Calculated properties

- monoclinic HfW4S10 in C2/m: r²SCAN+rVV10 avg. NN distance at the W site (6 neighbors) 2.449 Å
- tetragonal CsMnSe2 in I-4m2: HSE06 hybrid DFT DOS within ~0.2 eV of EF 0.306 states/eV per atom, spin polarization near the Fermi level 100 %, maximum spin magnetic moment on a single atom 4.401 Bohr magnetons
- orthorhombic V3Ir5 in Amm2: HSE06 hybrid DFT DOS within ~0.2 eV of EF 0.520 states/eV per atom
- tetragonal Bi2OS2 in P4/nmm, (001) plane strained biaxially by +2%: DSH+SOC calculated band-gap energy 0.7 eV [experiment: unstrained Bi2OS2 (tetragonal layered, CeOBiS2 type, P4/nmm): band gap 0.99 eV (powder, diffuse reflectance)]
- WSiC2 in R3m: r²SCAN+SOC mean atomic volume 12 Å3/atom
- cubic V6GeAs in Pm-3: PET-OMat-S (machine-learned potential) softest optical mode frequency at q = 0 (negative if unstable) 135.1 cm-1
- Pd5Pt3Si4 in I-42m: HSE06 hybrid DFT mean atomic volume 15 Å3/atom
- Cu2Au7 in P-31m: DFT (PBEsol) DOS within ~0.4 eV of EF 0.273 states/eV per atom, maximum zone-centre vibrational frequency of the computational cell 175.9 cm-1
- hexagonal Zr3AuGa5 in P-62m: r2SCAN meta-GGA E_f -0.5 eV atom⁻¹
- trigonal Sn3SSe5 in P3m1: r²SCAN+D3(BJ) softest optical mode frequency at q = 0 (negative if unstable) 19.03 cm-1
- Ba2ScTaO6 in I4/mmm, on the lattice of Ba2YTaO6: GW (G0W0 from HSE06) calculated band-gap energy 5.1 eV [experiment: unstrained Ba2ScTaO6 (Fm-3m): band gap 4.66 eV (powder, diffuse reflectance)]
- rhombohedral BaCrF6 in R-3m: r2SCAN meta-GGA (remark: doubtful: the run may have ended in a false, metastable or unconverged electronic or spin state) softest optical mode frequency at q = 0 (negative if unstable) -638.9 cm-1